First-principles data

1. TaMoSe (space group P4/nmm): r2SCAN+rVV10 volume 18.3 Å³/atom
2. La3BiO6 (space group Ia-3): HSEsol volume 17.6 Å³/atom
3. LiNd2I3 (space group I4/mmm): r2SCAN meta-GGA volume 34.0 Å³/atom
4. CuMg(SO4)F (space group P-1): r2SCAN meta-GGA volume 11.7 Å³/atom
5. CmSb12As11Te36 (space group Cm): r2SCAN+rVV10 volume 31.6 Å³/atom
6. LaRuSi (space group P4/nmm): r2SCAN meta-GGA volume 21.6 Å³/atom; vs experiment: volume 20.92 Å³/atom (diffraction)
7. CsSc5Hf2S12 (space group C2/m): r2SCAN+rVV10 volume 25.3 Å³/atom
8. RhSiTe (space group P-3m1): r2SCAN+rVV10 volume 20.5 Å³/atom